compound, symmetry, method, remark, result, lab value
cinnabar (mercury(II) sulfide), P3₂21, a fit to the RPA's screening (on r2SCAN's bands), -, range-separation parameter 1.27 Å⁻¹, -
ordered Mg₀.₅Hg₀.₅O, P6₃/mmc, G0W0 with spin-orbit coupling, -, theoretical energy gap 3.50 eV, -
KF, Fm-3m, DFT (r2SCAN), -, volume per atom 18.8 Å3/atom, volume = 19.11 Å³/atom (diffraction)
PbKI₃F₂, I4mm, hybrid DFT (HSE06), -, theoretical energy gap 2.20 eV, -
GaMnLa₃Se₇, P6₃, DFT (r2SCAN), -, volume per atom 26.1 Å3/atom, "volume = 25.68 Å³/atom (293 K, diffraction)"
Mn₆Ni₃CdF₂₀, P2, r2SCAN+U, the magnetic order is undecided, total magnetic moment per atom 0.80 Bohr magnetons per atom, -
pašavaite (Pb₂Pd₃Te₂), -, r2SCAN+rVV10, -, volume per atom 23.6 Å3/atom, volume = 23.04 Å³/atom (diffraction)
K₂CsBr₃, Cmcm, r2SCAN+rVV10, -, volume per atom 48.2 Å3/atom, -
MoCr₂Te₆, P3m1, DFT (r2SCAN), -, crystallographic density Dx 6.42 g/cm3; energy relative to competing phases 36 meV per atom; atomization energy per atom 3.24 eV/atom; total density of states (TDOS) at EF 0.31 per eV per atom, -
NiLu₄, Pbcm, DFT-PBE, -, total magnetic moment per atom 0.00 Bohr magnetons per atom, -
PbRbIO₆, P6₃22, r2SCAN+rVV10, -, rigidity modulus 21 GPa; Young's modulus E 56 GPa, -
Mn₃CdO₄, P6₃mc, r2SCAN+U, -, crystallographic density Dx 5.04 g/cm3; energy relative to competing phases 34 meV per atom, -